At the MACE-MPA-0 (machine-learned potential) level, TaNb₃AsP₃ (space group Pmm2) (+1.5% [100] uniaxial strain) shows a volume of 16.1 Å³/atom. At the r²SCAN level, InScN2 (space group P3m1) (P3m1 order with 12% unlike pairs) shows a formation energy of -1.02 eV/atom. According to PBE+D3(BJ), ordered GaSe₀.₅S₀.₅ (space group Cm) has a mean distance from the Ga site to its 4 nearest neighbours of 2.428 Å. At the GGA-PBE level, Ba₂TiSnO₆ (space group Pmm2) (biaxial ε∥ = -2%, (001) plane) shows an energy relative to the unstrained cell of 10.70 meV/atom and a mean in-plane stress, positive in tension of -6.109 GPa. According to GGA-PBEsol, low-temperature phase MnBi has a net magnetic moment of 1.68 μB/atom. Experimentally, MnBi (P63/mmc) has a saturation moment per atom of 1.98 μB (0 K). At the GGA-PBE level, Li₃PSeS₃ (space group Ama2) shows a density of 2.275 g/cm³, a mean distance to the nearest neighbour of 2.234 Å, a lattice constant a of 8.024 Å, a lattice constant b of 8.027 Å and a lattice constant c of 10.29 Å. At the PBE+D3(BJ) level, MoSSe (space group P-6m2) (biaxial ε∥ = -0.75%, (0001) plane) shows a calculated band gap of 0.76 eV. Experimentally, MoSSe (Janus 1H monolayer, P3m1) has an optical gap of 1.75 eV (monolayer, 77 K, photoluminescence). At the SevenNet-l3i5 (machine-learned potential) level, Ba2ZrNbO6 (space group Fm-3m) shows a shear modulus (Hill average) of 72.61 GPa, a Young's modulus (Hill average) of 188.4 GPa, an elastic constant C11 of 282.9 GPa, an elastic constant C12 of 91.38 GPa, an elastic constant C44 of 60.26 GPa and a Poisson's ratio (Hill average) of 0.298. According to rev-vdW-DF2, Sb₂RuCoO₆ (space group P4mm) (4 GPa) has a volume of 11.6 Å³/atom. According to SevenNet-0 (machine-learned potential), Mg2SeTe (space group Pmn21) has a shear modulus (Hill average) of 13.64 GPa, a Young's modulus (Hill average) of 36.56 GPa, a Poisson's ratio (Hill average) of 0.340, a longitudinal speed of sound in a polycrystal of 4.018 km/s, a transverse speed of sound in a polycrystal of 1.980 km/s and an elastic Debye temperature of 212.0 K. At the rev-vdW-DF2 level, zinc blende Sn₀.₅Ge₀.₅ shows a transverse speed of sound in a polycrystal of 2.256 km/s and an elastic Debye temperature of 239.0 K. At the GGA-PBE level, Pb6S5Se (space group P-3m1) (remark: doubtful: it includes the strain energy of another functional's geometry) shows a formation energy of -0.56 eV/atom. At the PET-OMat-S (machine-learned potential) level, TiMg (space group P-6m2) shows a volume of 19.1 Å³/atom. At the GGA-PBE level, a 2D form of Hf₃ZrSe₄Te₄ (under an in-plane biaxial strain of +3%) shows a mean distance to the nearest neighbour of 2.774 Å, a height between the outermost atoms of 3.248 Å, a shortest distance from Se to its first shell of neighbours of 2.694 Å and a longest distance from Se to its first shell of neighbours of 2.720 Å. According to GGA-PBE, ordered Sn₀.₁₂₅Ge₀.₈₇₅ (space group Cm) (biaxial ε∥ = -1%, (001) plane) has a volume of 25.4 Å³/atom. According to LDA (VWN), FeCoMnNi (space group Pmmm) (constrained to the FeCoPtNi lattice) has a net magnetic moment of 1.47 μB/atom. As measured, unstrained FeCoMnNi (fcc, Fm-3m) has a saturation moment per atom of 0.19 μB (as-cast, not at 0 K). According to GGA-PBEsol, Y₂ScAlO₆ (space group P-6m2) (remark: without LO-TO splitting) has a highest zone-center phonon frequency of 823 cm-1. At the GGA-PBEsol level, NaLiTa₂O₆ (space group R3) shows a lattice constant a of 5.345 Å, a lattice constant c of 13.74 Å, a density of 7.150 g/cm³, a mean distance to the nearest neighbour of 1.992 Å, a shortest distance from O to its first shell of neighbours of 1.925 Å and a longest distance from O to its first shell of neighbours of 2.286 Å. According to HSE06@PBE, alpha-PtO₂ (space group P6₃mc) (-2% [1-100] uniaxial strain) has a calculated band gap of 2.85 eV. Experimentally, PtO2 (P-3m1) has a band gap of 1.8 eV (nanostructure, quoted from Jin et al.). At the rigid-ion Morse (force field) level, Zr2GeO6 (space group I4/mmm) shows a volume of 10.4 Å³/atom. At the GGA-PBE level, Al2TaNbO8 (space group Cm) (+2.4% biaxial strain in the (010) plane) shows a lattice constant a of 12.56 Å, a lattice constant b of 3.745 Å, a lattice constant c of 6.682 Å, a density of 5.056 g/cm³, a mean distance to the nearest neighbour of 1.885 Å and a shortest distance from O to its first shell of neighbours of 1.796 Å. According to GGA-PBE, a 2D form of WSSe (under an in-plane biaxial strain of +1.6%) has a calculated band gap of 1.38 eV. According to HSE06@PBE, A-type La₂O₃ (-0.75% [1-100] uniaxial strain) has a calculated band gap of 5.69 eV. Experiment gives unstrained La2O3 (P-3m1) a band gap of 6.0 eV (indirect, approximate). At the PET-OMat-S (machine-learned potential) level, In₂GaAl₃P₆ (space group Cm) shows a volume of 22.6 Å³/atom. According to GGA-PBE, a 2D form of BiSbTe₃ (under an in-plane biaxial strain of +1%) has a hole mass (harmonic mean over directions) of 0.497 m_e. At the PBE+U level, Eu₂Ni₁₂As₄P₃ (space group P-6) shows a calculated gap between filled and empty bands at the mesh's k-points, which can be wider than the band gap (0 if under 0.1 eV) of 0.00 eV. At the GGA-PBE level, Sb₂O₃ (space group Pccn) (biaxial ε∥ = +4.5%, (001) plane) shows a calculated band gap of 2.38 eV. In the lab, Sb2O3 (Pccn) shows an optical gap of 3.32 eV (taking the transition as direct, at an unstated temperature, by diffuse reflectance, on a powder). According to GGA-PBEsol, Na6CdI8 (space group Fm-3m) has a mean electron effective mass of 0.41 m_e. At the PBE+D3(BJ) level, γ-GaSe (space group R3m) (+1% biaxial strain in the (0001) plane) shows a mean electron effective mass of 0.09 m_e. In the lab, unstrained GaSe (hexagonal, P63/mmc) shows an electron mass of 1.6 m_e (along c). According to GGA-PBE, Sc₂InGaO₆ (space group Cm) (-0.75% [010] uniaxial strain) (remark: doubtful) has a hole mass (harmonic mean over directions) of 2.569 m_e. According to optB88-vdW, beta-WSi₂ (remark: doubtful: so small a gap may close between the k-points) has a calculated band gap of 0.02 eV. In experiments on WSi2 (hexagonal, P6222), the band gap is 0.4 eV (film, from temperature dependence of resistivity, resistivity versus temperature). According to Tersoff (force field), GeSi₅ (space group P3m1) (remark: without LO-TO splitting) has a highest zone-center phonon frequency of 525 cm-1.